Computed values

CuAsSe2 (space group Pnma, No. 62)
functional: rVV10
computed smallest direct gap: 0.220 eV

Rb3HCl2, (11-20) slab, about 9 Å thick ({110} on the underlying cubic axes), with Tl for the outermost Rb
functional: GAM
computed smallest direct gap: 2.625 eV

CaZnSbH (space group R-3m), (11-20) surface, 8.6 Å film
functional: DFT-HSE06
computed smallest direct gap: 1.890 eV

(010) AlGa2PAs2 surface (space group Imm2, No. 44), 4.0 Å film
functional: DFT-r2SCAN
computed smallest direct gap: 2.038 eV

GeO2 (space group Cc)
functional: rSCAN
computed smallest direct gap: 4.254 eV
measured: GeO2 (rutile, P42/mnm): band gap 4.6 eV

(110) AlYO3 surface (space group Pmc2_1, No. 26), 11.8 Å film
functional: HSEsol
computed smallest direct gap: 5.371 eV

Ag2CdSiS3Se (space group Cm), (010) surface, 11.7 Å film
functional: WC
computed smallest direct gap: 1.366 eV

Ti2Sn3S4Se6 (space group Cm), sheet, 2 layers
functional: HSE06+D3(BJ)
computed smallest direct gap: 1.261 eV

(001) Pb2SSe surface (space group I4_1/amd, No. 141), 9.0 Å film
functional: DFT-r2SCAN
computed smallest direct gap: 0.987 eV
measured: bulk PbS0.5Se0.5 (alloy, Fm-3m): band gap 0.33 eV (300 K)

(010) HgAg2SiS3Se surface (space group Cm, No. 8), 7.9 Å film
functional: DFT-HSE06
computed smallest direct gap: 2.543 eV

(100) TaFr2OCl5 surface (space group I4mm, No. 107), 3.5 Å film
functional: HISS
computed smallest direct gap: 4.917 eV

(110) orthorhombic SnCd2O4 surface, 9.7 Å film
functional: DFT-HSE06
computed smallest direct gap: 1.410 eV

(100) SrB2C2 surface (space group I4/mcm, No. 140), 10.8 Å film
functional: DFT-HSE06
computed smallest direct gap: 2.160 eV

SnPdS4 (space group P2/m, No. 10)
functional: HSE12s
computed smallest direct gap: 1.589 eV

HgGeSe (space group Pmn21), (110) surface, 6.6 Å film
functional: DFT-PBEsol
computed smallest direct gap: 0.962 eV

(110) Ag2TeS surface (space group Cmc2_1, No. 36), 12.2 Å film
functional: DFT-r2SCAN
remark: doubtful: the gap is so narrow that the bands may be crossed or inverted
computed smallest direct gap: 0.384 eV